First-principles data

Ti4Cr in I4/m | OFR2 | volume 15.7 Å³/atom
AlCuZn in Ama2, #40 | PET-MAD-S 1.6 (machine-learned potential) (remark: doubtful: it relaxed to a cell whose proportions differ from the given one's by over 8%) | bulk modulus 102 GPa
VLu2AsO8 in I-4m2, #119 | DFT (PBEsol) | static permittivity 10.8
KSrBiI6 in P312 | DFT (PBEsol) | bulk modulus 10 GPa
SrBa3Cs4As2Sb2 in Fmm2, #42 | HSE06 hybrid DFT (remark: doubtful: it includes the strain energy of another functional's geometry) | energy of mixing from Cs2Sr2AsSb and Cs2Ba2AsSb in the P4mm structure 2.029 meV/atom
In4BAs3Sb2 in Cm, #8 | r2SCAN meta-GGA | lowest optical phonon at the zone centre (negative if imaginary) 38.61 cm⁻¹
MgCd3S2Te2 in Cm | vdW-DF3-opt1 | energy of formation -0.72 eV/atom
ZnTe in P6_422, #181, ε_biax = +2.4% in the (11-20) plane | bond-order (force field) (remark: doubtful: it relaxed to a cell whose proportions differ from the given one's by over 8%) | volume 25.1 Å³/atom; vs experiment: unstrained ZnTe (F-43m): volume = 28.08 Å³/atom (diffraction)
AlAgPd2 in P4/mmm, #123 | DFT-LDA | density of states within about 0.2 eV of the Fermi level 0.301 states/eV per atom | mean Fermi velocity 8.698 10⁵ m/s
MoLaRa2O6 in Fm-3m, #225, -1.5% biaxial (001) strain at constant perpendicular cell length | r2SCAN meta-GGA | lowest optical phonon at the zone centre (negative if imaginary) -54.30 cm⁻¹
PdSi2 in I4/mcm | TM | energy of formation -0.21 eV/atom
Sn2YCa in Amm2, #38 | DFT (PBEsol) | phonon-limited resistivity at 300 K 41.2 μΩ cm
Ag2BeSiS4 in I-4, #82 | HSE06 hybrid DFT | theoretical smallest direct gap 3.524 eV | hole mass (harmonic mean over directions) 0.890 m_e
B5N2P2As in I-4m2 | DFT (PBEsol) | elastic constant C44 201.1 GPa | Poisson's ratio (Hill average) 0.163 | Vickers hardness (empirical estimate) 26.94 GPa | longitudinal speed of sound in a polycrystal 10.78 km/s | transverse speed of sound in a polycrystal 6.840 km/s | elastic Debye temperature 1056 K
CdMgSSe in Pmm2, #25 | r2SCAN meta-GGA | lattice constant a 4.173 Å | lattice constant b 4.193 Å | lattice constant c 5.868 Å | density 4.007 g/cm³ | mean distance to the nearest neighbour 2.512 Å | shortest distance from Mg to its first shell of neighbours 2.464 Å
PbInTe in R-3m, #166 | r2SCAN+rVV10 | lowest optical phonon at the zone centre (negative if imaginary) 17.09 cm⁻¹
GaAlZn2Ca in F222, #22 | HSE12 | density of states within about 0.4 eV of the Fermi level 0.273 states/eV per atom | energy of mixing from CaZn2Al2 and CaZn2Ga2 in the I4/mmm structure -2.500 meV/atom
Ru3MoTi4 in P4/mmm, #123 | SevenNet-l3i5 (machine-learned potential) | shear modulus (Hill average) 58.84 GPa | Young's modulus (Hill average) 162.3 GPa | elastic constant C11 326.2 GPa | elastic constant C12 176.7 GPa | elastic constant C13 175.0 GPa | elastic constant C33 312.5 GPa
CuLiC2 in P4/mmm, #123 | rev-vdW-DF2 | density of states within about 0.2 eV of the Fermi level 0.049 states/eV per atom
CuLa4Mg in P4/mmm, #123 | PET-MAD-S 1.6 (machine-learned potential) (remark: doubtful: it relaxed to a cell whose proportions differ from the given one's by over 8%) | lowest optical phonon at the zone centre (negative if imaginary) 40.38 cm⁻¹
Au2CuAsS4 in I-42m, #121 | DFT (PBEsol) | volume 20.3 Å³/atom
Au2BaGeSe4 in I222, #23, cell parameters taken from BaAu2SiSe4 | HSE06 hybrid DFT | theoretical band gap 1.23 eV
Ag4TiS4 in I-42m | DFT (PBEsol) | volume 20.9 Å³/atom
ZnBe3Te4 in P-43m, #215 | PET-OMAD-S+D3(BJ) (machine-learned potential) | energy of formation -0.29 eV/atom
SrTiNb2O8 in C2/m | SevenNet-0 (machine-learned potential) (remark: without LO-TO splitting) | top optical phonon 894 cm-1
Al3As2Sb in I-4m2 | SCAN (remark: doubtful: it includes the strain energy of another functional's geometry) | energy of formation -0.45 eV/atom
ScRbTe2 in P6_3/mmc, #194 | PET-MAD-S 1.6 (machine-learned potential) | lowest optical phonon at the zone centre (negative if imaginary) 32.64 cm⁻¹ | mean lattice thermal conductivity at 300 K 2.883 W/(m K) | lattice thermal conductivity across the c axis at 300 K 3.299 W/(m K) | lattice thermal conductivity along the c axis at 300 K 2.051 W/(m K) | mean lattice thermal conductivity at 300 K with a single isotope of each element 2.920 W/(m K)
PtPd3Mn4 in P4/mmm, #123 | DFT-LDA (remark: not the ground state) | net moment 2.20 μB/atom
Tl6Si5 in R-3c | PET-MAD-S 1.6 (machine-learned potential) | lowest optical phonon at the zone centre (negative if imaginary) 22.33 cm⁻¹
Al2In4PSb5 in P3m1, #156 | DFT (PBEsol) | energy of formation -0.06 eV/atom
ScSb3STe5 in Pm | DFT-LDA | theoretical smallest direct gap 0.586 eV
Ti3Ge in Pm-3m, #221 | r2SCAN+rVV10 | theoretical band gap 0.00 eV